Calculated properties

Rb2TaCl3F (space group Immm)
functional: r2SCAN
lowest Γ-point phonon frequency excluding acoustic modes (imaginary reported as negative): 38.28 cm⁻¹

Ga5N3As2 (space group R3m), at 5 GPa
functional: r2SCAN
calculated energy gap: 0.00 eV

SrZrF6 (strontium hexafluorozirconate) (space group P312)
functional: PET-MAD-S 1.6 (machine-learned potential)
Voigt–Reuss–Hill shear modulus: 13.51 GPa
isotropic Young's modulus in the Voigt–Reuss–Hill (VRH) scheme: 34.04 GPa
C11: 28.71 GPa
C12: 14.90 GPa
C13: 22.50 GPa
C33: 51.83 GPa

CuZn2Ga (space group P4/mmm)
functional: HISS
DOS within ~0.2 eV of E_F: 0.197 states/eV per atom

CaPdSb2O6 (space group R3)
functional: MACE-MPA-0 (machine-learned potential)
Voigt–Reuss–Hill shear modulus: 15.36 GPa
isotropic Young's modulus in the Voigt–Reuss–Hill (VRH) scheme: 41.51 GPa
C11: 111.5 GPa
C12: 71.28 GPa
C13: 14.86 GPa
C33: 52.43 GPa

ordered Mg0.5Zn0.5S (space group Pna21)
functional: HSE06
volume per atom: 21.3 Å³/atom

CuSnO3 (copper metastannate) (space group Pnma)
functional: PBEsol
DOS within ~0.4 eV of E_F: 0.527 states/eV per atom
degree of spin polarisation around E_F: -68.91 %
maximum local spin moment: 0.597 μB

Ba2Sb (space group Fm-3m)
functional: LDA
volume per atom: 43.2 Å³/atom

BeAu2SnS4 (space group I-4)
functional: B1WC
calculated direct gap E_g,dir: 0.907 eV

Sr2TlInCl2Br4 (space group Pm)
functional: HSE06
remark: doubtful: it includes the strain energy of another functional's geometry
enthalpy of mixing ΔH_mix from the P21/m end members SrInClBr2 and SrTlClBr2: 0.526 meV atom⁻¹

HfNiCuIn (space group F-43m)
functional: BLYP
heat of formation: -0.20 eV/atom

1T-platinum(IV) selenide, under +2.25% shear between [11-20] and [0001]
functional: r2SCAN+SOC
DOS within ~0.2 eV of E_F: 0.146 states/eV per atom

In3B2P3As2 (space group Imm2)
functional: r2SCAN+rVV10
heat of formation: 0.02 eV/atom

ordered PbGeS0.5Te1.5 (space group R3m), +2.4% (0001) biaxial strain
functional: HSE06
calculated direct gap E_g,dir: 1.173 eV
strain energy: 7.688 meV atom⁻¹
average in-plane stress (tensile positive): 1.718 GPa

BeZnSe2 (space group R3m)
functional: TM
remark: doubtful: the cell isn't fully relaxed
volume per atom: 19.6 Å³/atom

ordered CsRbAuAs0.5P0.5 (space group Pm)
functional: HSE06
calculated energy gap: 1.64 eV

Sr3FeO (space group Pm-3m)
functional: r2SCAN
total magnetic moment per atom: 0.50 μB/atom

W5Mo4 (space group C2/m)
functional: r2SCAN+D3(BJ)-ATM
DOS within ~0.2 eV of E_F: 0.456 states/eV per atom

PtNi (space group R-3m)
functional: EAM (force field)
remark: without LO-TO splitting
highest-frequency Γ mode without LO–TO splitting: 255 cm⁻¹

Al6P3SbAs2 (space group Cm)
functional: r2SCAN+D3(BJ)-ATM
remark: doubtful
conduction-band effective mass: 0.32 m_0

K2SbBr5 (space group C2)
functional: r2SCAN+D3(BJ)
relative permittivity ε_r (electronic contribution, averaged over directions): 2.926
static refractive index n(0) averaged over directions: 1.711

K2NiF2Br2 (space group C2/m)
functional: PBEsol
volume per atom: 21.6 Å³/atom

PdIn6 (space group P4/mmm)
functional: LDA
remark: doubtful: it includes the strain energy of another functional's geometry
heat of formation: -0.12 eV/atom

HfRuAl2 (space group F-43m)
functional: GW (G₀W₀@r2SCAN)
remark: doubtful: the gap is so narrow that the bands may be crossed or inverted
calculated energy gap: 0.09 eV

Li2CaMgBr4Cl2 (space group P1), -2% uniaxial strain along [010]
functional: GLLB-SC
calculated energy gap: 8.15 eV

LuAu4In (space group Cmmm)
functional: BLYP
DOS within ~0.2 eV of E_F: 0.339 states/eV per atom

Li2TiF6 (lithium hexafluorotitanate) (space group Fm-3m)
functional: B3PW91
calculated energy gap: 7.36 eV

Cu4SiGeS6 (space group Cm)
functional: r2SCAN
lowest Γ-point phonon frequency excluding acoustic modes (imaginary reported as negative): 67.52 cm⁻¹

AgBiW2O8 (silver bismuth tungstate) (space group P-1)
functional: PBEsol
remark: without LO-TO splitting
highest-frequency Γ mode without LO–TO splitting: 865 cm⁻¹

RbBeAs (space group P-6m2)
functional: HSE06
heat of formation: -0.43 eV/atom

Ba3SiO (space group Imma)
functional: HLE16
calculated energy gap: 0.51 eV
experimental value: Ba3SiO (orthorhombic inverse perovskite, Pnma): band gap 0.62 eV (ceramic, 300 K, diffuse reflectance)

MAX-phase V2CGe, at a pressure of 6 GPa
functional: WC
DOS within ~0.2 eV of E_F: 0.655 states/eV per atom